DFT results

derived from Eliashberg theory (on r2SCAN's linear response, with PBEsol's spin-orbit correction) predicts that ZnBe3Ta2 in R-3m (spin-orbit: if heavy) has a thermodynamic critical field H_c at 0 K of 0 mT.
r2SCAN+rVV10 predicts that AgGeAs in C2 (remark: without scattering by electrons; metallic, and in good metals electrons carry most of the heat; the lattice part leaves out scattering by electrons, so may be too high) has a lattice thermal conductivity along the a axis at 300 K from the Boltzmann transport equation with r2SCAN of 4.84 W/mK, a lattice thermal cond. κ_latt ∥ b (T = 300 K, r2SCAN, Boltzmann eq.) of 8.40 W/mK, a c-axis phonon thermal conductivity κ_ph at T = 300 K (Boltzmann transport equation, r²SCAN meta-GGA) of 9.98 W/mK, a direction-averaged phonon thermal conductivity of the isotopically pure crystal at 300 K from the Boltzmann transport equation with r2SCAN of 7.47 W/mK and a lattice contribution to the thermal conductivity at 300 K, maximized over direction (Boltzmann equation, r2SCAN functional) of 10.02 W/mK.
r2SCAN+rVV10 gives a Dy(10-15) slab in P63/mmc a work function φ of 2.90 eV. Experiment gives Dy (A3 (hcp), P63/mmc) a work function of 3.09 eV (thermionic).
DFT-r2SCAN predicts that La6MoO12 in R-3 has a formation enthalpy of -3.45 eV atom⁻¹.
r2SCAN+rVV10 gives Ag2BeSiTe4 in I-4 a lattice thermal conductivity along the a axis at 300 K from the Boltzmann transport equation with r2SCAN of 1.57 W/mK, a lattice thermal cond. κ_latt ∥ b (T = 300 K, r2SCAN, Boltzmann eq.) of 1.57 W/mK, a c-axis phonon thermal conductivity κ_ph at T = 300 K (Boltzmann transport equation, r²SCAN meta-GGA) of 1.31 W/mK, a mean free path above which phonons carry half of the heat at 300 K (Boltzmann transport, r²SCAN) of 38.2 nm, a direction-averaged phonon thermal conductivity of the isotopically pure crystal at 300 K from the Boltzmann transport equation with r2SCAN of 1.50 W/mK and a four-phonon (4ph) share of scattering among the phonons responsible for heat transport at 300 K from the Peierls–Boltzmann equation in r2SCAN of 23.1 %.
Ziman's formula (on r2SCAN's electron-phonon coupling, with PBEsol's spin-orbit correction) gives Bi2AuRh in P-3m1 a d ln ρ_e-ph/dT at T = 300 K (r2SCAN, SOC-corrected where applicable) of 0.342 % per K.
r2SCAN+rVV10 predicts that GaNa6Ge2 in C2/m has an unscreened plasma frequency along a of 1.68 eV, a plasma frequency for light polarized along b of 5.26 eV, a plasma frequency ω_p along c of 2.69 eV and a free-carrier plasma frequency along the direction where it is highest of 5.26 eV.
DFT-HSE06 gives ordered inverse spinel TiZn2O4 an ε(0) of 21.4. Experiment gives TiZn2O4 (alloy, Fd-3m) a static permittivity of 20 (dielectric resonator).
DFT-r2SCAN predicts that Y2HfO5 in Pnma has an elastic shear modulus of 107 GPa and a Young's modulus of elasticity of 272 GPa.
r2SCAN, from the Fermi surface predicts that TaHfC2 in R-3m has a ⟨ħω_p⟩ of 5.11 eV.
r2SCAN+rVV10 predicts that Hg5Se4S in P3m1 has a K_0 of 54 GPa.
DFT-r2SCAN gives VTmO4 in I41/amd an elastic shear modulus of 59 GPa and a Young's modulus of elasticity of 156 GPa.
DFT-r2SCAN gives B2 RhFe in Pm-3m an elastic shear modulus of 86 GPa and a Young's modulus of elasticity of 229 GPa. In experiments on RhFe (Pm-3m), the Young's modulus is 170 GPa (measured Young's modulus).
r2SCAN+rVV10 gives a W2Ta3(110) slab in I4/mmm a work function φ of 4.95 eV.
phonons alone in r2SCAN, at 300 K predicts that YCa5O6 in C2/m has an electron MFP at 300 K (r²SCAN, incl. SOC correction if any) of 11.9 nm and a r2SCAN electron-phonon resistivity at 300 K, SOC-corrected where applicable of 22.46 μΩ-cm.
Boltzmann equation in the hybrid HSE06 gives CuSrF4 in I4/mcm (remark: without scattering by spins) a lattice thermal conductivity anisotropy ratio κ_max/κ_min at 300 K (BTE, HSE06) of 1.08, a phonon thermal conductivity κ_ph in the direction where it is lowest, from the Boltzmann equation with HSE06 at 300 K of 3.52 W/mK, an orientationally averaged κ_ph at T = 300 K from the BTE with HSE06 force constants of 3.61 W/mK and a HSE06 mean lattice thermal conductivity κ_lat at 300 K including boundary scattering in 50 nm grains of 2.3 W/mK.
DFT-HSE06 predicts that MoBiO4 in Cmcm has a ρ of 7.59 g/cm3 and a decomposition energy (negative if stable) of 34 meV per atom.
r2SCAN with independent particles and HSE06's gap gives BaY2Te4 in Pnma (gap: HSE06, wavelength: 750, thickness: 500) a variation of the optical absorption onset with polarisation of 0.23 eV, an absorption coefficient at 750 nm of 0.01 per μm, a theoretical maximum solar cell efficiency for a film 500 nm thick of 13.9 % and an independent-particle electronic dielectric constant of 7.32.
r2SCAN+DMFT at 600 K with U = 8 eV, J = 1.3 eV and a fixed double counting, paramagnetic, from the conductivity under 0.5 eV gives Pt5Mn3 in Cmmm (u: 8.0, j: 1.3, double counting: fixed, bands: r2scan, kelvin: 600, wavelength: 5000) an effective plasma frequency ω_p from the DMFT optical spectral weight below 0.5 eV of 5.15 eV.
DFT (LDA) predicts that Li2Ba6Zn in Fmmm has an elastic shear modulus of 9 GPa and a Young's modulus of elasticity of 21 GPa.
DFT-r2SCAN gives Tl4Pd4Ba3 in Immm a K_0 of 52 GPa.
DFT-HSE06 gives WIn2O6 in P42/mnm an a-axis lattice thermal conductivity at 300 K (BTE, HSE06) of 10.38 W/mK, a lattice thermal conductivity along the b axis at 300 K from the Boltzmann transport equation with HSE06 of 10.38 W/mK, a BTE-predicted c-direction phonon thermal conductivity κ_ph at 300 K in HSE06 of 10.26 W/mK, a MFP below which phonons contribute 50% of κ_lat at 300 K (HSE06, BTE) of 37.8 nm, an isotopically pure mean κ_L at 300 K (HSE06, BTE) of 10.38 W/mK and a τ_4ph⁻¹/τ_tot⁻¹ for heat-carrying phonons at T = 300 K (HSE06, Boltzmann equation) of 5.9 %.
Boltzmann equation in r2SCAN, with Ga's mass set to 114.8 predicts that GaSc3S6 in R3 (temperature: 300, mass of: Ga, mass: 114.8) has an off-diagonal share of the phonon thermal conductivity at 300 K from r2SCAN Boltzmann transport with one atomic species assigned a different mass of 32.95 %, a four-phonon scattering fraction for heat-carrying modes at 300 K from the Boltzmann transport equation with r2SCAN and an altered atomic mass for one element of 17.8 %, a mean free path above which phonons carry half of the heat at 300 K (Boltzmann transport equation, r²SCAN, altered mass for one element) of 12.6 nm, a lattice thermal conductivity along the a axis at 300 K from the Boltzmann transport equation in r2SCAN with the atomic mass of one element changed of 1.17 W/mK, a b-axis lattice thermal conductivity at 300 K (BTE, r2SCAN) with the atomic mass of one element changed of 1.17 W/mK and a c-axis lattice thermal conductivity at 300 K from the Boltzmann transport equation in r2SCAN with the atomic mass of one element altered of 1.28 W/mK.
DFT-r2SCAN predicts that Sc2Cu17 in P63/mmc has a formation enthalpy of -0.07 eV atom⁻¹.